Simulation summary

formula  symmetry  system  lab value  functional  mean atomic volume [Å³/atom]
Sb2Se3  P21/m  -  Sb2Se3 (Pnma): volume = 26.92 Å³/atom (diffraction)  r²SCAN  30
Ag1 N1 Ti2 Zr1  P4/mmm  +2% uniaxial strain along [110]  -  LDA  15
Cu2TlAlS4  I-4  -  -  HSEsol  20
B1 indium(II) selenide  -  -  -  rev-vdW-DF2  25
LaScAg2F8  I4/mmm  -  -  r2SCAN+D3(BJ)-ATM  14
Ir3 Mg1 Ti2  P4/mmm  -  -  r²SCAN  15
Cd1 Mg1 Te3 Zn1  Imm2  -  -  GGA-PBEsol  32
Pb1 Se2 Zn1  Pmn2_1  -  -  GGA-PBEsol  27
Na2O  Pnma  -  Na2O (Fm-3m): volume = 14.25 Å³/atom (diffraction)  MACE-MPA-0 (machine-learned potential)  14
Cs3BO3  P63/m  -  -  r²SCAN  30
Y3InN  Pm-3m  -  -  r2SCAN+SOC  22
Cd1 O6 S1 Ti1  P312  -  -  r2SCAN+rVV10  11